Simulation summary

DFT (LDA) predicts that CoTiGe [P-62m] (uniaxial strain ε = -3.6% along [11-20]) has a magnetic moment of 0.00 μB per atom.

In experiments on LiRuGa2 (Fm-3m), a = 6.077 Å (diffraction). DFT-r2SCAN gives LiRuGa2 [Fm-3m] a density of 7.604 g/cm³, a mean distance to the nearest neighbour of 2.599 Å, a lattice constant a of 6.001 Å and a mean distance from the Ru site to its 8 nearest neighbours of 2.599 Å.